* Cs₂MgTiTe₄ (I4̄2m): DFT (PBEsol) atomic volume 36.8 Å3/atom
* hexagonal-diamond Ge: vdW-DF3-opt2 atomic volume 23.2 Å3/atom; vs experiment: Ge (Fd-3m): volume 22.64 Å³/atom (298 K, diffraction)
* Pb₂SnBr₆ (R3̄m), at 4 GPa: hybrid DFT (HSE06) computed smallest valence-to-conduction band gap at the same k-point 2.637 eV
* 2H-AgInO₂: DFT (r2SCAN) computed smallest valence-to-conduction band gap at the same k-point 1.489 eV; vs experiment: AgInO2 (3-layer polytype, R-3m): smallest direct gap 3.0 eV (powder, diffuse reflectance)
* PtTe (R-3m), +2.4% uniaxial strain along [1-100], other dimensions held: N12-SX DOS within ~0.2 eV of EF 0.377 states/eV per atom, mean carrier speed at the Fermi energy 9.277 10⁵ m/s
* InAl₃P₄ (Pmm2), lattice parameters set to InAl₃As₄ values: DFT (PBEsol) (remark: without LO-TO splitting) highest phonon wavenumber at q = 0 (without LO–TO splitting) 381 cm^-1
* Y₂GaAg (Fm3̄m): DFT (PBEsol) mean free path of electrons at 300 K 4.693 nm
* In₆P₃As₂Sb (P4̄m2): TM atomic volume 27.7 Å3/atom